Computed values

HSE06+D3 gives α-titanium aluminum carbide 312 a polycrystalline shear modulus G of 164 GPa, an isotropic Young's modulus of 383 GPa, a ν_iso of 0.171, a C11 of 437 GPa, a C12 of 87.7 GPa and a C13 of 83.3 GPa. In the lab, it shows a shear modulus of 124 GPa (295 K, pulse-echo ultrasound), a Young's modulus of 297 GPa and a Poisson's ratio of 0.2 (295 K, pulse-echo ultrasound). DFT-r2SCAN predicts that In(OH)3 (indium hydroxide) (R-3, no. 148) has a lattice constant a of 11.311 angstrom and a lattice parameter c of 6.855 angstrom.